{"compound": "FeSbO4", "space_group": "I41md", "system": "+1.2% biaxial strain in the (001) plane", "method": "DFT-HSE06", "unit cell dimension a [Å]": 6.622, "cell length c [Å]": 6.114, "mass density [g/cm3]": 5.985, "mean NN distance [Å]": 1.970, "smallest first-neighbour distance of iron [Å]": 1.980, "maximum first-shell bond length around iron [Å]": 2.071, "observed": "unstrained FeSbO4 (rutile, P42/mnm): density = 6 g/cm³ (powder)"}
{"compound": "As2Mg", "space_group": "Cmce", "method": "B3PW91", "theoretical E_gap [eV]": 0.82}
{"compound": "TaSn3Te8", "space_group": "P-3m1", "method": "HSE03", "theoretical E_gap [eV]": 0.00}
{"compound": "CoPt3", "space_group": "P4/mmm", "method": "DFT-PBEsol", "formation energy from the elements [eV/atom]": -0.06}
{"compound": "O6SnSr2Zr", "space_group": "C2/m", "method": "DFT-PBEsol", "remark": "without LO-TO splitting", "highest optical phonon frequency at Γ [cm⁻¹]": 767}
{"compound": "FePtRhV", "space_group": "Pmmm", "system": "P = 3 GPa", "method": "MACE-MPA-0 (machine-learned potential)", "volume [Å³ per atom]": 13.5}
{"compound": "Mo3S8V", "space_group": "P-6m2", "system": "(0001) plane strained biaxially by -1.5%", "method": "DFT-PBEsol", "theoretical E_gap [eV]": 0.00}
{"compound": "B2 PdCu", "space_group": "Pm-3m", "method": "DFT-PBEsol", "volume [Å³ per atom]": 13.0, "observed": "volume = 13.34 Å³/atom (diffraction)"}